First-principles data

With DFT-r2SCAN, we obtain for PtTiGe (P4/nmm) (+1.5% (001) biaxial strain) a volume of 19 Å3/atom.

Calculations on ordered Mg0.4Zn0.6S (Imm2) (-0.5% axial strain in the [010] direction) with DFT-r2SCAN yield a volume of 21 Å3/atom.

With MACE-MPA-0 (machine-learned potential), we obtain for NiCoFe14 (I4/mmm) a volume of 12 Å3/atom.

With DFT-r2SCAN, we obtain for Ni3AgSb2Bi (Cm) (-0.75% axial strain in the [001] direction) a volume of 18 Å3/atom.

Calculations on C7H4I2O (P21) with r2SCAN+D3(BJ) yield a volume of 15 Å3/atom.

With DFT-PBEsol, we obtain for ordered Li0.5Na0.5AlSe2 (I-42m) a volume of 25 Å3/atom.

With DFT-r2SCAN, we obtain for AlScSrSe4 (P4/nbm) a volume of 29 Å3/atom.

With DFT-r2SCAN, we obtain for PdTi4 (I4/mmm) a volume of 16 Å3/atom.

With DFT-PBEsol, we obtain for ordered Ga0.5Al0.5P0.25Sb0.75 (P1) (P1-ordered, unlike-pair fraction 50%) a volume of 26 Å3/atom.

With DFT-PBEsol, we obtain for TiRu2Si (Fm-3m) (-0.5% uniaxial strain along [110]) a volume of 13 Å3/atom.

With SevenNet-l3i5 (machine-learned potential), we obtain for PbInTeF (P4/nmm) a volume of 27 Å3/atom.

With PET-OMat-S (machine-learned potential), we obtain for Co6Mg3Al2Si (Immm) (at 1.5 GPa) a volume of 12 Å3/atom.

Calculations on ordered CdS0.5Te0.5 (R3m) with DFT-PBEsol yield a volume of 29 Å3/atom.

With DFT-r2SCAN, we obtain for PtTlF3 (Pm-3m) a volume of 16 Å3/atom.

With DFT-PBEsol, we obtain for NiPdMn2Sb2 (R3m) (+1% (0001) biaxial strain) a volume of 18 Å3/atom.

Calculations on Cr3Fe (P63/mmc) with PET-OMat-S (machine-learned potential) yield a volume of 11 Å3/atom.

With r2SCAN-L, we obtain for NiCr (Pm-3m) a volume of 12 Å3/atom.

With DFT-r2SCAN, we obtain for PbInScCl6 (P312) (+0.5% axial strain in the [0001] direction) a volume of 32 Å3/atom.

Calculations on Co8Ir3Fe3 (Cmmm) (+3% axial strain in the [010] direction) with DFT-PBEsol yield a volume of 12 Å3/atom.

With DFT-PBEsol, we obtain for Cu2Ti (Cmcm) (+1.5% axial strain in the [001] direction) a volume of 13 Å3/atom.

With PET-MAD-S 1.6 (machine-learned potential), we obtain for HfSnLaAs3 (P21/m) a volume of 24 Å3/atom.

Experimentally, unstrained Ge2N2O (Cmc21) has a volume of 13.68 Å³/atom (diffraction). With DFT (LDA), we obtain for Ge2N2O (Imm2) (+2% biaxial strain in the (100) plane) a volume of 14 Å3/atom.

Calculations on ordered Cr3Sn0.5Si0.5 (R-3) with PET-OMat-S (machine-learned potential) yield a volume of 13 Å3/atom.

With BLYP, we obtain for ordered Ba0.25Ca0.75S (Cmmm) a volume of 27 Å3/atom.